{"compound": "Ga2NP", "space_group": "P3m1, No. 156", "system": "P3m1 order with 50% unlike pairs", "method": "PET-OMat-S (machine-learned potential)", "volume [Å³/atom]": 16}
{"compound": "Pd-Sn compound Pd3Sn", "space_group": "Pmmn, No. 59", "system": "+0.8% biaxial strain in the (100) plane", "method": "GGA-PBEsol", "density of states within about 0.2 eV of the Fermi level [states/eV per atom]": 0.382, "energy relative to the unstrained cell [meV/atom]": 1.671, "mean in-plane stress, positive in tension [GPa]": 2.143}
{"compound": "cadmium magnesium selenide (Cd4MgSe5)", "space_group": "I-4m2, No. 119", "method": "rSCAN", "calculated smallest direct gap [eV]": 1.330}
{"compound": "HfTiCN", "space_group": "Cm, No. 8", "system": "+1.5% uniaxial strain along [010]", "method": "GGA-PBEsol", "volume [Å³/atom]": 11}
{"compound": "FeAs2", "space_group": "Pnnm", "method": "GGA-PBE", "volume [Å³/atom]": 15, "measured": "volume = 15.19 Å³/atom (diffraction)"}
{"compound": "ScSbSe2Te", "system": "2D sheet", "method": "GGA-PBEsol", "hole mass (harmonic mean over directions) [m_e]": 0.387}
{"compound": "L12 Zn3Ti", "method": "GGA-PBE", "lowest optical phonon at the zone centre (negative if imaginary) [cm⁻¹]": 136.1}
{"compound": "4H-Ge", "space_group": "P6_3/mmc, No. 194", "system": "+2.25% shear strain between [1-100] and [0001]", "method": "PET-OMat-S (machine-learned potential)", "lowest optical phonon at the zone centre (negative if imaginary) [cm⁻¹]": 47.72}